Experimentally, unstrained LuGa3 (Pm-3m) has a volume of 18.11 Å³/atom (diffraction). We ran BLYP on LuGa3 [Pm-3m] (+3% uniaxial strain along [111]) and found that its atomic volume is 20.4 Å³/atom.